Computed values

PbSSeZn [No. 160], in the PbCdSSe lattice | BLYP | lowest optical phonon at the zone centre (negative if imaginary) 31.23 cm⁻¹
GaIn2Se3 [No. 12], -3% isotropic strain within the (001) plane | DFT (LDA) | volume 25 Å³ per atom
Ba2O6ScTa [No. 25] | DFT-PBE (remark: doubtful) | hole mass (harmonic mean over directions) 1.703 m_e
O6Si2SnZn [No. 15] | SevenNet-0 (machine-learned potential) | volume 14 Å³ per atom
MnS [P63/mmc], at 15 GPa | DFT-PBE | density of states within about 0.2 eV of the Fermi level 0.415 states/eV per atom | mean Fermi velocity 2.670 10⁵ m/s | largest spin moment on one atom 2.418 μB; vs observed: MnS (α, Fm-3m) at ambient pressure: ordered moment 5 μB (for Mn, low temperature, neutron diffraction)
NiTi2 [No. 225] | DFT-PBE | volume 17 Å³ per atom; vs observed: NiTi2 (Fd-3m): volume 14.94 Å³/atom (diffraction)
Cd3Pb2Se6Zn [No. 123], at p = 1 GPa | DFT-PBEsol | density of states within about 0.4 eV of the Fermi level 0.193 states/eV per atom
Ge6SSe2Te3 [No. 12] | HSE06@PBE | computed smallest direct gap 0.439 eV